Computed values

According to DFT-r2SCAN, TiSnSe<sub>4</sub> (110) (Imma) (slab thickness = 5.2 Å) (remark: doubtful: it includes the strain energy of another functional's geometry) has a surface energy of 0.24 J/m2.

According to DFT-HSE06, zincblende indium monoarsenide (110) (slab thickness = 4.3 Å) has a computed smallest direct gap of 2.263 eV. When bulk InAs (zinc blende, F-43m) is measured, the band gap is 0.36 eV.

According to DFT-PBE, K2AgBi (Cmcm) has a volume of 37.1 Å³/atom. Experiment gives K2AgBi (C2221) a volume of 35.01 Å³/atom (diffraction).

At the RPBE+U level, an oxygen-for-nitrogen substitution (ON) in NbMoCN (R3m) (25% O doping) shows a density of states within about 0.4 eV of the Fermi level of 0.397 states/eV per atom.

According to DFT-r2SCAN, HfWC (11-20) (P3m1) (slab thickness = 7.7 Å) has a surface energy of 3.17 J/m2.

At the SCAN level, a neutral carbon interstitial defect (C<sub>i</sub>) in Hf<sub>2</sub>TiWSi<sub>8</sub> (C222) (24-atom supercell, referenced to the pure elements) (remark: doubtful: it includes the strain energy of another functional's geometry) shows a formation energy of 2.22 eV.

At the DFT-PBE level, Ge2SiN4 (Cc) shows a lattice constant a of 6.807 Å, a lattice constant b of 9.556 Å and a lattice constant c of 5.853 Å.

According to DFT-PBE, a neutral Cu interstitial in Ga3AsSb2 (P3m1) (24-atom cell) has a density of states within about 0.4 eV of the Fermi level of 0.132 states/eV per atom.

At the DFT-PBE level, a lanthanum-for-barium substitution (LaBa) in KBa<sub>4</sub>Sb<sub>3</sub>O (Fmmm) (1/16 substitution) (remark: doubtful) shows a substitution energy of 0.01 eV.

According to rev-vdW-DF2, ordered Ta<sub>0.5</sub>Nb<sub>0.5</sub>N (100) (Imm2) (slab thickness = 4.4 Å) (remark: doubtful: it includes the strain energy of another functional's geometry) has a surface energy of 3.43 J/m2.

At the DFT-PBE level, a (110) film of InP (about 13 Å thick, with N for the outermost P) shows an ionization potential of 4.76 eV.

According to DFT-PBE, ScIn<sub>3</sub>O<sub>6</sub> (R3) has a density of 6.242 g/cm³, a mean distance to the nearest neighbour of 2.124 Å, a lattice constant a of 5.517 Å, a lattice constant c of 14.70 Å, a mean distance from In to its 6 nearest neighbours of 2.222 Å and a mean distance from Sc to its 6 nearest neighbours of 2.149 Å.

At the DFT-r2SCAN level, ZrTaIr<sub>2</sub>Si<sub>2</sub> (Pmn2<sub>1</sub>) shows a lattice constant a of 3.863 Å, a lattice constant b of 6.475 Å and a lattice constant c of 7.343 Å.

According to SevenNet-0 (machine-learned potential), Ti<sub>2</sub>Mo<sub>2</sub>CN (Imm2) has a formation energy of -0.79 eV/atom.

According to MACE-MPA-0 (machine-learned potential), MnP-type nickel monogermanide (010) (slab thickness = 8.7 Å) has a surface energy of 1.33 J/m2.

At the DFT-PBEsol level, a strontium-for-yttrium substitution (SrY) in YCuZnP<sub>2</sub> (P3m1) (1/6 substitution) shows a substitution energy of 1.17 eV.

According to DFT-PBEsol, a (010) slab of gudmundite (FeSbS) (slab thickness = 5.8 Å) (remark: doubtful) has a surface energy of 1.18 J/m2.

At the DFT-HSE06 level, a sheet of WS2 (P63/mmc) (3 layers) shows an ionization potential of 5.54 eV. Measurements on WS2 (R3m) find an ionisation energy of 5.74 eV (film, 1 layer).

According to DFT-PBEsol, Co<sub>3</sub>Au (Pm-3m) has a Drude plasma energy (mean over directions) of 6.712 eV, a resistivity times mean free path, ρλ (mean over directions) of 6.215 10⁻¹⁶ Ω m², an energy of mixing from Au and Co in the Fm-3m structure of 150.4 meV/atom, a Poisson's ratio (Hill average) of 0.285, a longitudinal speed of sound in a polycrystal of 5.268 km/s and a transverse speed of sound in a polycrystal of 2.887 km/s.

At the HSE06@PBE level, a sheet of BiInSe3 (remark: doubtful) shows an electron affinity of 4.42 eV.

According to DFT-PBEsol, ordered Sc<sub>0.5</sub>Ga<sub>0.5</sub>N (11-20) (P3m1) (slab thickness = 5.0 Å) has a surface energy of 1.57 J/m2.

According to PET-OMat-S (machine-learned potential), Sr3GaN3 (P63/m) has a volume of 19.6 Å³/atom. Experiment gives Sr3GaN3 (P63/m) a volume of 19.25 Å³/atom (235 K, diffraction).

According to DFT-PBE, a phosphorus-for-oxygen substitution (PO) in BaReO<sub>3</sub> (Pm-3m) (1/24 substitution) (remark: doubtful) has a density of states within about 0.4 eV of the Fermi level of 0.551 states/eV per atom.

At the DFT-PBEsol level, ordered Sn<sub>0.5</sub>Ge<sub>0.5</sub> (100) (Pmma) (4.3 Å thick hydrogen-passivated film) shows a distance between the film's outermost nuclei other than H of 2.133 Å and a shortest distance between two atoms other than H of 2.428 Å.